Q: What does HSE06 give for Ag2CdO4 [I41/a]?
A: The calculated electronic band gap is 2.1 eV.

Q: What does r2SCAN+U+rVV10 give for Tl2MnBr5 [#8]?
A: The calculated electronic band gap is 0.6 eV.

Task: estimate the GW (G0W0 from r2SCAN) result for YBi2O4Br [#123].
Answer: calculated electronic band gap 2.7 eV

Task: estimate the HSE06 result for Ba2NCl [R-3m].
Answer: calculated electronic band gap 1.9 eV

Q: What does HSE06 give for Cs2BaP2O7 [#14]?
A: The calculated electronic band gap is 6.5 eV.

Q: What does r²SCAN give for Mo2MnB2 [#127]?
A: The calculated electronic band gap is 0.0 eV.

Task: estimate the HSE06 result for TlNiInCl6 [#149].
Answer: calculated electronic band gap 3.8 eV

Task: estimate the r²SCAN result for Hf2NiP2 [#194].
Answer: calculated electronic band gap 0.0 eV

Q: What does r2SCAN+rVV10 give for BaAuBi3 [Pmn21]?
A: The calculated electronic band gap is 0.0 eV.

Task: estimate the HSE06 result for Rb3Ce2NpS6 [#12].
Answer: calculated electronic band gap 2.1 eV

Task: estimate the HSE06 result for Li3CePa2Te6 [#12].
Answer: calculated electronic band gap 0.0 eV

Q: What does HSE06 give for Sr2NiPtO6 [#8]?
A: The calculated electronic band gap is 0.8 eV.

Task: estimate the r²SCAN result for FeRh3Ir12 [#123].
Answer: calculated electronic band gap 0.0 eV

Q: What does HSE06 give for Mn3FeP4 [#6]?
A: The calculated electronic band gap is 0.0 eV.

Q: What does HSE06 give for ZnV2O6 [#162]?
A: The calculated electronic band gap is 2.8 eV.
When ZnV2O6 (C2/m) is measured, the band gap is 2.09 eV (powder, diffuse reflectance).

Q: What does HSE06 give for Zn2TeSe [#122]?
A: The calculated electronic band gap is 2.3 eV.
As measured, ZnSe0.5Te0.5 (alloy, F-43m) has a band gap of 2.3 eV.